DFT results

| compound | space group | theory | result | measured |
|---|---|---|---|---|
| AuBiPb$_{2}$Te$_{2}$S$_{3}$ | Pmmn | r2SCAN+rVV10 | field gradient Vzz (Te) -51.0 ×10²¹ V/m²; field gradient's asymmetry (Te) 0.20 | - |
| EuMnOTe2 | C2/m | r²SCAN | nearest neighbours (Mn–O) 1.93 Å; nearest neighbours (Eu–O) 2.40 Å; nearest neighbours (Mn–Te) 2.69 Å | - |
| Sr2CuWO6 | I4/mmm | r²SCAN | site moments (Cu) 0.72 μB | Sr2CuWO6 (I4/m): ordered moment = 0.57 μB (for Cu, 3 K, high-flux neutron powder diffraction) |
| CoFe$_{4}$V$_{5}$ | P4/mmm | r²SCAN | plasma frequency 3.81 eV; rms Fermi velocity 2.84 ×10⁵ m/s; resistivity times mean free path 10.5 ×10⁻¹⁶ Ω m²; lowest plasma frequency 2.76 eV; highest plasma frequency 4.23 eV; resistivity times mean free path along best axis 8.66 ×10⁻¹⁶ Ω m² | - |
| SnCs$_{2}$Ge$_{3}$O$_{9}$ | P6$_{3}$/m | r²SCAN | bulk over shear modulus 1.80; longitudinal sound speed 5.00 km/s; transverse sound speed 2.82 km/s; mean sound speed 3.14 km/s; Debye temperature 369 K; minimum lattice thermal conductivity 0.92 W/(m K) | - |
| SrCrP$_{2}$O$_{8}$ | C2/m | r2SCAN+U | bulk modulus 80 GPa | - |
| MnK$_{3}$O$_{3}$ | P2$_{1}$/c | r2SCAN+U shifted to the HSE06 gap | onset of direct absorption at 1 per μm 3.23 eV; theoretical onset above band gap 0.08 eV; onset of direct absorption at 10 per μm 3.39 eV; direct absorption at 589 nm 0.00 per μm; efficiency of an ideal solar cell 0.5 μm thick by direct absorption 2.5 % | - |
| TaKRb$_{2}$Se$_{4}$ | I$\bar{4}$2m | r2SCAN+rVV10 shifted to the HSE06 gap | refractive index at long wavelengths 2.11; electronic permittivity 4.47; refractive index at 589 nm 2.26; birefringence at long wavelengths 0.001; birefringence at 589 nm 0.003; Abbe number 8.4 | - |